{"compound": "NbW (100) surface", "space_group": "Cmmm, #65", "system": "slab thickness = 6.4 Å", "method": "GGA-PBEsol", "density of states N(E) averaged over approximately EF ± 0.2 eV [states/eV per atom]": 1.817}
{"compound": "Ta12Ga3Ge", "space_group": "Fm-3, #202", "method": "GGA-PBE", "enthalpy of formation [eV per atom]": -0.09}
{"compound": "SrHfSe6", "system": "neutral selenium monovacancy (13-fold site) in a sheet, 32-atom simulation cell", "method": "r²SCAN", "remark": "doubtful", "WF [eV]": 4.83}
{"compound": "NaLiSb2Se4 (010) surface", "space_group": "Cm, #8", "system": "slab thickness = 5.7 Å", "method": "SCAN", "remark": "doubtful: it includes the strain energy of another functional's geometry", "surface energy per unit area [J m⁻²]": 0.15}
{"compound": "alpha-lead fluoride", "space_group": "Pnma, #62", "method": "GGA-PBE", "atomic volume [Å³/atom]": 16.9, "experiment": "volume 16.01 Å³/atom (diffraction)"}
{"compound": "CoPdSi2", "space_group": "P21, #4", "method": "PET-OMat-S (machine-learned potential)", "bulk modulus [GPa]": 182}
{"compound": "MnNiAs (110) surface", "space_group": "F-43m, #216", "system": "slab thickness = 6.0 Å", "method": "r²SCAN", "WF [eV]": 4.49}
{"compound": "GaAl2N3", "space_group": "P63mc, #186", "system": "zinc replacing gallium, sublattice concentration 1/8", "method": "GGA-PBE", "substitution energy [eV]": 2.39}
{"compound": "Mn2Fe3 (010) surface", "space_group": "Fmmm, #69", "system": "slab thickness = 3.9 Å", "method": "GGA-PBEsol", "remark": "doubtful", "magnetic moment per atom [μB/atom]": 1.26}
{"compound": "Al8P7As", "space_group": "R3m, #160", "system": "neutral aluminum monovacancy (site 5 of 8), 48-atom supercell, referenced to the pure elements", "method": "GGA-PBE", "defect formation enthalpy ΔHf [eV]": 5.13}
{"compound": "bcc Fe", "space_group": "Im-3m", "system": "(001) surface, 9.9 Å film", "method": "GGA-PBE", "remark": "doubtful", "density of states N(E) averaged over approximately EF ± 0.2 eV [states/eV per atom]": 1.127, "spin polarisation near the Fermi level [%]": -14.85}
{"compound": "GaPO4", "space_group": "I-4", "method": "GGA-PBEsol", "atomic volume [Å³/atom]": 15.1, "experiment": "GaPO4 (P3121): volume 12.60 Å³/atom (173 K, diffraction)"}
{"compound": "Cu3Al2", "system": "(001) film, about 10 Å thick ({103} on the underlying tetragonal axes)", "method": "r²SCAN", "WF [eV]": 4.46}
{"compound": "alpha-germanium", "method": "GGA-PBE", "atomic volume [Å³/atom]": 24.0, "experiment": "volume 22.64 Å³/atom (298 K, diffraction)"}
{"compound": "C49 titanium disilicide", "space_group": "Cmcm, #63", "system": "gallium replacing silicon (12-fold site), Ga doping level: 25%", "method": "r²SCAN", "density of states N(E) averaged over approximately EF ± 0.4 eV [states/eV per atom]": 0.311}
{"compound": "PdNi2", "space_group": "I4/mmm, #139", "method": "MACE-MPA-0 (machine-learned potential)", "lowest optical-branch frequency at the BZ center (negative for an imaginary mode) [cm-1]": 135.3}
{"compound": "InAlP2", "space_group": "Cm", "method": "HSE06@PBE", "calculated energy gap [eV]": 2.35, "experiment": "Al0.5In0.5P (alloy, F-43m): smallest direct gap 2.61 eV (film, 6e+17 carriers per cm³, p-type cladding layer in laser structure, photoreflectance)"}
{"compound": "K4Br3Cl", "space_group": "Im-3m, #229", "method": "GGA-PBE", "enthalpy of formation [eV per atom]": -1.81}
{"compound": "Ga5AlN4As2", "space_group": "P3m1", "system": "Se substituting for N (site 2 of 4), 1 in 12", "method": "WC", "calculated gap between the highest occupied and lowest unoccupied levels [eV]": 0.000}
{"compound": "RuCoAl", "space_group": "I4mm", "method": "GGA-PBEsol", "atomic volume [Å³/atom]": 12.4}
{"compound": "RuCoCu2", "space_group": "P3m1, #156", "method": "r²SCAN", "remark": "doubtful: it includes the strain energy of another functional's geometry", "enthalpy of formation [eV per atom]": 0.18}
{"compound": "bismuth telluride", "space_group": "R-3m, #166", "system": "two-dimensional structure, layer count 3", "method": "HSE06", "calculated Eg^dir [eV]": 0.764, "experiment": "bulk Bi2Te3 (R-3m): smallest direct gap 0.18 eV"}
{"compound": "CaZn2As2 (10-11) surface", "space_group": "P-3m1, #164", "system": "slab thickness = 12.9 Å", "method": "revPBE", "electron affinity (EA) [eV]": 3.71}
{"compound": "Al2AsSb", "space_group": "R3m, #160", "system": "tellurium replacing antimony, sublattice concentration 1/7", "method": "GGA-PBE", "lattice parameter a [Å]": 4.235, "length of lattice vector c [Å]": 20.78, "average bond length at the dopant site (4 nearest neighbors) [Å]": 2.738, "volume change per atom [%]": 0.271}